## Ba$_{3}$MgTaNbO$_{9}$ (P3m1, No. 156)
r2SCAN meta-GGA results
volume per atom: 13.7 A^3/atom

## Rb$_{2}$SiSb$_{2}$ (Ibam, No. 72)
r2SCAN meta-GGA results
volume per atom: 39.6 A^3/atom

## white phosphorus (P$\bar{1}$, No. 2)
r²SCAN+rVV10 results
volume per atom: 26.1 A^3/atom
experimental value: volume = 26.47 Å³/atom (158 K, diffraction)

## YAu$_{3}$Ga$_{2}$ (Imma, No. 74)
r2SCAN meta-GGA results
volume per atom: 19.2 A^3/atom

## YCuTe$_{2}$ (P2/m, No. 10)
r²SCAN+rVV10 results
volume per atom: 27.5 A^3/atom

## TiTaC2 (R-3m)
r2SCAN meta-GGA results
volume per atom: 10.7 A^3/atom

## Cd$_{2}$GeP$_{4}$ (Pnma, No. 62)
r2SCAN meta-GGA results
volume per atom: 21.9 A^3/atom

## ZnHf23N12 (Pmm2)
r2SCAN meta-GGA results
volume per atom: 15.3 A^3/atom

## Y$_{6}$Te$_{2}$S$_{3}$ (C2/m, No. 12)
r2SCAN meta-GGA results
volume per atom: 26.0 A^3/atom

## NaSmO$_{2}$ (I4$_{1}$/amd, No. 141)
r2SCAN meta-GGA results
volume per atom: 14.7 A^3/atom

## YZr$_{4}$N$_{4}$ (Cm, No. 8)
r²SCAN+rVV10 results
volume per atom: 13.9 A^3/atom

## BiSc(BO$_{3}$)$_{2}$ (R$\bar{3}$, No. 148)
r2SCAN meta-GGA results
volume per atom: 11.4 A^3/atom

## CdIn$_{2}$SnO$_{6}$ (R3, No. 146)
r2SCAN meta-GGA results
volume per atom: 12.8 A^3/atom

## Y$_{30}$Sn$_{6}$Te$_{30}$S (P1, No. 1), no spin
r²SCAN+rVV10 results
volume per atom: 31.2 A^3/atom

## ZnSe (zinc selenide) (P6$_{3}$mc, No. 186)
r²SCAN+rVV10 results
volume per atom: 22.4 A^3/atom
experimental value: ZnSe (F-43m): volume = 22.76 Å³/atom (diffraction)

## Mo$_{3}$N$_{2}$ (C2/m, No. 12)
r2SCAN meta-GGA results
volume per atom: 11.2 A^3/atom

## TlSmF4 (Pnma)
r2SCAN meta-GGA results
volume per atom: 15.7 A^3/atom

## Y$_{4}$TiN$_{5}$ (I4, No. 79)
r2SCAN meta-GGA results
volume per atom: 13.7 A^3/atom

## CuIn$_{7}$Nb$_{8}$F$_{48}$ (R$\bar{3}$, No. 148)
r2SCAN meta-GGA results
volume per atom: 18.9 A^3/atom

## Y$_{5}$Rh$_{2}$Te$_{2}$ (Cmce, No. 64)
r2SCAN meta-GGA results
volume per atom: 26.2 A^3/atom

## Ba3Ag4Cd4 (Immm)
r2SCAN meta-GGA results
volume per atom: 29.5 A^3/atom

## In$_{2}$SiTe$_{6}$ (C2/c, No. 15)
r2SCAN meta-GGA results
volume per atom: 39.8 A^3/atom

## BaAu$_{2}$Bi$_{2}$ (P2$_{1}$/m, No. 11)
r²SCAN+rVV10 results
volume per atom: 28.3 A^3/atom

## Zr$_{3}$AsN (Cmcm, No. 63)
r2SCAN meta-GGA results
volume per atom: 16.7 A^3/atom

## Ga$_{8}$Al$_{8}$As$_{8}$P$_{7}$N (P1, No. 1)
HSEsol results
volume per atom: 20.5 A^3/atom

## paratellurite (tellurium dioxide), no spin
r2SCAN meta-GGA results
volume per atom: 15.1 A^3/atom
experimental value: TeO2 (P41212): volume = 14.70 Å³/atom (diffraction)

## MoTe$_{2}$O$_{7}$ (P2$_{1}$/c, No. 14)
HSE06 hybrid DFT results
volume per atom: 15.7 A^3/atom
experimental value: volume = 14.51 Å³/atom (diffraction)

## BaTi2O5 (C2)
HSE06 hybrid DFT results
volume per atom: 12.7 A^3/atom
experimental value: volume = 12.70 Å³/atom (293 K, diffraction)

## HfZr3BN3 (Pm-3m)
r2SCAN meta-GGA results
volume per atom: 12.5 A^3/atom

## AgZn$_{2}$AlSe$_{4}$ (I$\bar{4}$, No. 82)
r2SCAN meta-GGA results
volume per atom: 23.6 A^3/atom

## Zr$_{2}$SbAs (R3m, No. 160)
r2SCAN meta-GGA results
volume per atom: 22.4 A^3/atom

## Hg$_{2}$ZnTeSe$_{2}$ (Cmc2$_{1}$, No. 36)
r²SCAN+rVV10 results
volume per atom: 28.5 A^3/atom